Crystal, Symmetry, expt., Method, Volume [Å³/atom]
sphene (CaTiSiO₅), C2/c, volume = 11.49 Å³/atom (diffraction), PBE0, 11.5